| compound | symmetry | case | method | remark | result | experimental value |
|---|---|---|---|---|---|---|
| GaAlSb2 (gallium aluminum antimonide) | R3m | ε_biax = +1.2% in the (0001) plane | CAM-B3LYP | - | theoretical band gap 2.91 eV | - |
| Mg5ZnO6 (magnesium zinc oxide) | P4/mmm | ε_biax = +2% in the (001) plane | r2SCAN | - | lattice constant a 3.037 Å; lattice constant c 12.46 Å; density 4.087 g/cm³; mean distance to the nearest neighbour 2.071 Å; shortest distance from Zn to its first shell of neighbours 2.101 Å; longest distance from Zn to its first shell of neighbours 2.148 Å | - |
| Ti4GaSi (titanium gallium silicide) | I422 | - | MS2 | doubtful: it includes the strain energy of another functional's geometry | formation energy -0.49 eV/atom | - |
| GaInNAs | R3m | - | MACE-MPA-0 (machine-learned potential) | - | volume 19.5 Å³/atom | - |
| GaAl2As3 | I-4m2 | -1.2% biaxial strain in the (110) plane | PBEsol | - | lowest optical phonon at the zone centre (negative if imaginary) 76.52 cm⁻¹; mean lattice thermal conductivity at 300 K 37.48 W/(m K); lattice thermal conductivity across the c axis at 300 K 40.82 W/(m K); mean lattice thermal conductivity at 300 K with a single isotope of each element 37.82 W/(m K) | - |
| CdZnGe2Bi4 | I-4 | ε_biax = -1.5% in the (001) plane | rMS-RPBEl | - | density of states within about 0.2 eV of the Fermi level 0.130 states/eV per atom | - |
| Au2MgSiTe4 | I-42m | - | r2SCAN | doubtful: the gap is so narrow that the bands may be inverted | hole mass (harmonic mean over directions) 0.093 m_e | - |
| CsRbBi2S4 (cesium rubidium bismuth sulfide) | C2 | - | PBEsol | - | bulk modulus 15 GPa | - |
| Sr2RuAlO6 (strontium ruthenium aluminum oxide) | Fm-3m | - | LDA (VWN) | not the ground state | net magnetic moment 0.15 μB/atom | - |
| Be4Na4AsP3 | Imm2 | - | PET-MAD-S 1.6+D3(BJ) (machine-learned potential) | - | volume 16.8 Å³/atom | - |
| Na3HF2 | Immm | -1.6% uniaxial strain along [001] | PBEsol | - | energy relative to the unstrained cell 0.668 meV/atom; uniaxial stress, positive in tension -1.053 GPa | - |
| CsInS2 (cesium indium sulfide) | R-3m | - | r2SCAN+rVV10 | - | theoretical smallest direct gap 2.619 eV | - |
| SrMg2CuGa | I4mm | on the lattice of SrMg2AuGa | r2SCAN | - | resistivity times mean free path, ρλ (along c) 11.42 10⁻¹⁶ Ω m² | - |
| RbCsH4As2 | Pm | - | optPBE-vdW | - | theoretical smallest direct gap 1.450 eV | - |
| intermetallic SrYZn2Ga2 | P-3m1 | - | HSE06 | doubtful: it includes the strain energy of another functional's geometry | formation energy -0.54 eV/atom | - |
| CuTlSe2 (copper thallium selenide) | P-4m2 | - | r2SCAN | - | bulk modulus 54 GPa | - |
| TlCs4ICl4 | I4/m | - | r2SCAN+SOC | - | formation energy -1.93 eV/atom | - |
| rock-salt YN | Fm-3m | -1.5% uniaxial strain along [001] | HISS | - | volume 14.4 Å³/atom | unstrained YN (Fm-3m): volume 14.50 Å³/atom (diffraction) |
| HgCd4S4Te | Imm2 | ε_biax = -1% in the (001) plane | HSE06 | - | lowest optical phonon at the zone centre (negative if imaginary) 29.20 cm⁻¹ | - |
| In2SbAlAs4 | R3m | - | PET-OMAD-S (machine-learned potential) | - | bulk modulus 49 GPa | - |
| BaCaTe2 (barium calcium telluride) | R3m | - | r2SCAN | - | lattice constant a 4.657 Å; lattice constant c 24.29 Å; density 4.724 g/cm³; mean distance to the nearest neighbour 3.296 Å | - |
| Pt2Ge2TeS | P2_1 | at 20 GPa | PBEsol | - | volume 16.7 Å³/atom | - |
| BaPtBiO6 (barium platinum bismuth oxide) | P312 | -1% uniaxial strain parallel to [11-20] | r2SCAN | - | lowest optical phonon at the zone centre (negative if imaginary) 87.60 cm⁻¹ | - |
| Zr4InGa | C2/m | - | PBEsol | without LO-TO splitting | highest zone-center phonon frequency 208 cm-1 | - |